First-principles data

Q: What does r²SCAN+D4 give for tetragonal AlPBr<sub>4</sub>Cl<sub>4</sub> (space group No. 115)?
A: The cell volume per atom is 30.0 A^3/atom.

Task: estimate the r2SCAN meta-GGA result for monoclinic NbNa<sub>3</sub>O<sub>4</sub> (space group No. 5).
Answer: cell volume per atom 15.1 A^3/atom
In experiments on NbNa3O4 (C2/m), the volume is 12.16 Å³/atom (20 K, diffraction).

Q: What does r2SCAN meta-GGA give for cubic MgSiF<sub>6</sub> (space group No. 225)?
A: The cell volume per atom is 12.2 A^3/atom.

Task: estimate the r²SCAN+rVV10 result for orthorhombic TiTl<sub>2</sub>O<sub>3</sub> (space group No. 62).
Answer: cell volume per atom 18.0 A^3/atom

Q: What does r2SCAN meta-GGA give for nitratine (NaNO3) (space group R-3c)?
A: The cell volume per atom is 12.2 A^3/atom.
In experiments on it, the volume is 12.48 Å³/atom (293 K, diffraction).

Task: estimate the DFT-LDA result for hexagonal MoS<sub>2</sub> (space group No. 194).
Answer: cell volume per atom 17.0 A^3/atom
When MoS2 (P63/mmc) is measured, the volume is 17.86 Å³/atom (diffraction).

Task: estimate the r2SCAN meta-GGA result for hexagonal Os<sub>6</sub>B<sub>7</sub>H (space group No. 194).
Answer: cell volume per atom 9.5 A^3/atom

Task: estimate the r²SCAN+rVV10 result for orthorhombic PtNa<sub>2</sub>P (space group No. 63).
Answer: cell volume per atom 19.8 A^3/atom

Task: estimate the r2SCAN meta-GGA result for LiMg2Pt2P2 (space group P-4m2).
Answer: cell volume per atom 15.4 A^3/atom

Task: estimate the r²SCAN+rVV10 result for tetragonal TlNaI (space group No. 129).
Answer: cell volume per atom 32.7 A^3/atom

Task: estimate the r²SCAN+rVV10 result for hexagonal Zr<sub>3</sub>O (space group No. 182).
Answer: cell volume per atom 17.8 A^3/atom
In experiments on Zr3O (R-3c), the volume is 17.83 Å³/atom (diffraction).

Task: estimate the r²SCAN+rVV10 result for Ba6HfTi5O18 (space group Amm2).
Answer: cell volume per atom 13.2 A^3/atom

Q: What does HSE06 hybrid DFT give for monoclinic PtPdP<sub>4</sub> (space group No. 14)?
A: The cell volume per atom is 15.4 A^3/atom.

Q: What does optB86b-vdW give for HfZr2B4Cl2 (space group P-3m1)?
A: The cell volume per atom is 13.5 A^3/atom.

Task: estimate the r²SCAN+rVV10 result for rhombohedral AcNaS<sub>2</sub> (space group No. 166).
Answer: cell volume per atom 26.9 A^3/atom

Task: estimate the r²SCAN+rVV10 result for tetragonal SrSb<sub>2</sub>SeF (space group No. 139).
Answer: cell volume per atom 25.0 A^3/atom

Q: What does r2SCAN meta-GGA give for rhombohedral PaH<sub>2</sub> (space group No. 166)?
A: The cell volume per atom is 12.4 A^3/atom.

Q: What does r2SCAN meta-GGA give for orthorhombic ZrSeO<sub>3</sub>F<sub>2</sub> (space group No. 62)?
A: The cell volume per atom is 14.2 A^3/atom.

Task: estimate the r2SCAN meta-GGA result for hexagonal PtLiH (space group No. 187).
Answer: cell volume per atom 9.5 A^3/atom

Task: estimate the r²SCAN+rVV10 result for cubic InCd<sub>3</sub> (space group No. 221).
Answer: cell volume per atom 22.2 A^3/atom

Task: estimate the r2SCAN meta-GGA result for ZrSe2 (space group P-3m1) (no spin).
Answer: cell volume per atom 25.7 A^3/atom

Q: What does r²SCAN+rVV10 give for D023 Al<sub>3</sub>Hf (space group No. 139)?
A: The cell volume per atom is 16.8 A^3/atom.

Q: What does r²SCAN+rVV10 give for orthorhombic CaTl<sub>2</sub>F<sub>4</sub> (space group No. 61)?
A: The cell volume per atom is 18.9 A^3/atom.

Q: What does r2SCAN meta-GGA give for monoclinic Ca<sub>3</sub>N (space group No. 12)?
A: The cell volume per atom is 27.4 A^3/atom.